Calculated properties

orthorhombic In₄PSb₃ (#25) by DFT-PBE => volume 34 Å³/atom
monoclinic Sb₄SeS₃I₄ (#6) by PBE+D3(BJ) => volume 29 Å³/atom
Th4AsP3 (Im-3m) by PET-MAD-S 1.6 (machine-learned potential) => volume 23 Å³/atom
ellisite (Tl₃AsS₃) by DFT-r2SCAN => volume 28 Å³/atom; vs experimental value: volume = 26.41 Å³/atom (diffraction)
hexagonal V₂NbN₃ (#189) by TPSS => volume 10 Å³/atom
cubic SiC₇ (#215) by WC => volume 7 Å³/atom
thenardite (Na2SO4) (Fddd) by MACE-MPA-0 (machine-learned potential) => volume 13 Å³/atom; vs experimental value: volume = 12.67 Å³/atom (diffraction)
hexagonal Au₂AgSn (#187) by DFT-PBEsol => volume 21 Å³/atom
monoclinic YSc₄AlN₆ (#6) by PET-MAD-S 1.6+D3(BJ) (machine-learned potential) => volume 11 Å³/atom
tetragonal HfTiO₄ (#88) by DFT-PBEsol => volume 11 Å³/atom
orthorhombic Pb₂HfTiO₆ (#25) by SevenNet-0 (machine-learned potential) => volume 14 Å³/atom
rhombohedral Lu₃ScGa₂Al₂O₁₂ (#146) by DFT-r2SCAN => volume 11 Å³/atom